Q: What does PBEsol give for TiMoGeSi<sub>3</sub> (C2)?
A: The E<sub>form</sub> is -0.5 eV per atom.

Q: What does r2SCAN give for ordered ZnS<sub>0.2</sub>Te<sub>0.8</sub> (Imm2) (remark: without LO-TO splitting)?
A: The top zone-centre optical mode is 294 cm-1.

Task: estimate the PET-OMat-S (machine-learned potential) result for ordered Hf<sub>0.5</sub>Zr<sub>1.5</sub>TaN<sub>3</sub> (P-6m2).
Answer: bulk modulus 273 GPa

Q: What does PET-OMat-S (machine-learned potential) give for HfTiSi (P4/nmm)?
A: The E<sub>form</sub> is -0.7 eV per atom.

Task: estimate the TM result for NiB (nickel monoboride) (I4<sub>1</sub>/amd).
Answer: D(E) averaged from about 0.2 eV below to about 0.2 eV above E<sub>F</sub> 0.562 states/eV per atom and relative total energy (Cmcm phase taken as zero) 16.10 meV/atom

Q: What does HSE06 give for ordered Al<sub>0.5</sub>In<sub>0.5</sub>Se (P4/mmm)?
A: The D(E) averaged from about 0.4 eV below to about 0.4 eV above E<sub>F</sub> is 0.363 states/eV per atom, the maximum phonon frequency at Γ (simulation cell) is 172.7 cm-1 and the alloy formation enthalpy from the Fm-3m parent compounds InSe and AlSe is 52.25 meV/atom.

Task: estimate the r²SCAN-L result for RuN<sub>2</sub> (ruthenium dinitride) (Pnnm) (+4.5% uniaxial strain along [001]).
Answer: ΔE vs. the undeformed cell 18.30 meV/atom and uniaxial stress (tension positive) 14.00 GPa

Q: What does PBEsol give for InGaAlSb<sub>3</sub> (C222<sub>1</sub>)?
A: The hole effective mass (harmonic mean over directions) is 0.058 mₑ, the G<sub>VRH</sub> is 26.61 GPa, the E<sub>Hill</sub> is 67.60 GPa, the polycrystalline Poisson's ratio ν (Hill average) is 0.270 and the Vickers hardness (empirical model) is 4.018 GPa.

Task: estimate the WC result for ordered KAl<sub>0.5</sub>In<sub>0.5</sub>Te<sub>2</sub> (I-42m) (remark: without LO-TO splitting).
Answer: top zone-centre optical mode 297 cm-1

Q: What does MVS give for ordered GaP<sub>0.5</sub>Sb<sub>0.5</sub> (Pmc2<sub>1</sub>)?
A: The theoretical direct gap E<sub>g</sub>,dir is 1.034 eV.

Task: estimate the WC result for ordered Sn<sub>0.25</sub>Si<sub>0.75</sub> (P-4m2) (at 1 GPa).
Answer: cell volume per atom 23 A^3/atom

Q: What does PBEsol give for PtSi<sub>4</sub>C<sub>4</sub>Sn (P3m1) (+0.5% biaxial strain in the (11-20) plane)?
A: The D(E) averaged from about 0.2 eV below to about 0.2 eV above E<sub>F</sub> is 0.155 states/eV per atom, the ΔE vs. the undeformed cell is 0.739 meV/atom and the half-trace of the in-plane stress tensor (compression negative) is 1.977 GPa.

Task: estimate the r2SCAN result for Au2AlGaS4 (I-4).
Answer: E<sub>form</sub> -0.6 eV per atom

Q: What does MS1 give for cubic rhenium(VI) oxide?
A: The cell volume per atom is 13 A^3/atom.
Experimentally, ReO3 (Pm-3m) has a volume of 13.02 Å³/atom (diffraction).

Q: What does r2SCAN give for ordered CdBeS<sub>1.5</sub>Se<sub>0.5</sub> (R3m) (-1.5% uniaxial strain along [1-100], other dimensions held)?
A: The ΔE vs. the undeformed cell is 1.424 meV/atom and the uniaxial stress (tension positive) is -1.518 GPa.

Task: estimate the PBEsol result for Ba<sub>2</sub>Al<sub>2</sub>O<sub>5</sub> (C2/m).
Answer: G<sub>VRH</sub> 61.22 GPa, E<sub>Hill</sub> 155.4 GPa, polycrystalline Poisson's ratio ν (Hill average) 0.269, longitudinal wave speed c<sub>L</sub> in a polycrystal 5.977 km s⁻¹ and transverse elastic wave velocity in the polycrystal 3.361 km s⁻¹

Q: What does LDA give for GeSb<sub>2</sub>Te<sub>4</sub> (GST-124) (R3m)?
A: The cell volume per atom is 30 A^3/atom.

Task: estimate the HSE06 result for CaMg<sub>2</sub>Al<sub>2</sub> (I4/mmm) (remark: doubtful: the cell is unstable against strain in DFT).
Answer: single-crystal elastic constant C11 28.71 GPa, single-crystal elastic constant C12 69.44 GPa, single-crystal elastic constant C13 22.12 GPa, single-crystal elastic constant C33 113.4 GPa and single-crystal elastic constant C44 39.39 GPa

Q: What does PBEsol give for Zr<sub>2</sub>As (P-62m)?
A: The cell volume per atom is 19 A^3/atom.

Q: What does EAM (force field) give for TaMo<sub>2</sub> (P4/mmm)?
A: The bulk modulus is 235 GPa.

Task: estimate the r2SCAN result for Al4NPAs2 (Pm) (on the lattice of Ga4NPAs2).
Answer: mean nearest-neighbour (NN) spacing 2.176 Å and mean radius of the first coordination shell around the aluminum site 2.202 Å

Q: What does PET-OMat-S (machine-learned potential) give for BaPdH<sub>2</sub> (R-3m)?
A: The G<sub>VRH</sub> is 9.01 GPa, the E<sub>Hill</sub> is 24.43 GPa, the single-crystal elastic constant C11 is 51.86 GPa, the single-crystal elastic constant C12 is 26.62 GPa, the single-crystal elastic constant C13 is 18.37 GPa and the single-crystal elastic constant C33 is 33.29 GPa.

Task: estimate the PET-OMAD-S (machine-learned potential) result for Tl2SnZn2Te4 (C2/m).
Answer: frequency of the lowest Γ-point optical mode (negative values denote imaginary frequencies) 32.34 cm-1

Q: What does PET-OMAD-S (machine-learned potential) give for BaPd<sub>2</sub>Ag<sub>4</sub> (I4/mmm)?
A: The bulk modulus is 93 GPa.

Task: estimate the HSE06 result for Ca<sub>2</sub>BiIO<sub>6</sub> (R3) (remark: without LO-TO splitting).
Answer: top zone-centre optical mode 708 cm-1

Task: estimate the N12 result for In<sub>4</sub>PbS<sub>3</sub> (I4/mmm).
Answer: D(E) averaged from about 0.2 eV below to about 0.2 eV above E<sub>F</sub> 0.277 states/eV per atom

Q: What does TASK give for cubic trilithium bismuthide?
A: The theoretical energy band gap is 1.6 eV.
As measured, it has a band gap of 0.7 eV (thermal gap).

Q: What does vdW-DF-cx give for Ca<sub>3</sub>YLu<sub>2</sub>Ni<sub>6</sub> (Cmmm) (on the lattice of Ca3YLu2Rh6)?
A: The D(E) averaged from about 0.4 eV below to about 0.4 eV above E<sub>F</sub> is 0.632 states/eV per atom.

Task: estimate the HISS result for CaCo<sub>2</sub>SiPb (I4mm).
Answer: D(E) averaged from about 0.2 eV below to about 0.2 eV above E<sub>F</sub> 0.199 states/eV per atom

Q: What does PBEsol give for ZrTaP (P-62m)?
A: The D(E) averaged from about 0.2 eV below to about 0.2 eV above E<sub>F</sub> is 0.846 states/eV per atom, the G<sub>VRH</sub> is 99.86 GPa, the E<sub>Hill</sub> is 255.8 GPa, the single-crystal elastic constant C11 is 310.4 GPa, the single-crystal elastic constant C12 is 149.2 GPa and the single-crystal elastic constant C13 is 132.0 GPa.

Q: What does HSE06 give for Ag<sub>2</sub>Al (P-62m)?
A: The theoretical energy band gap is 0.0 eV.

Task: estimate the SevenNet-l3i5 (machine-learned potential) result for YTlGeBr<sub>6</sub> (P312).
Answer: single-crystal elastic constant C44 4.86 GPa, polycrystalline Poisson's ratio ν (Hill average) 0.332, longitudinal wave speed c<sub>L</sub> in a polycrystal 2.103 km s⁻¹, transverse elastic wave velocity in the polycrystal 1.054 km s⁻¹ and Debye temperature from elastic wave velocities 104.8 K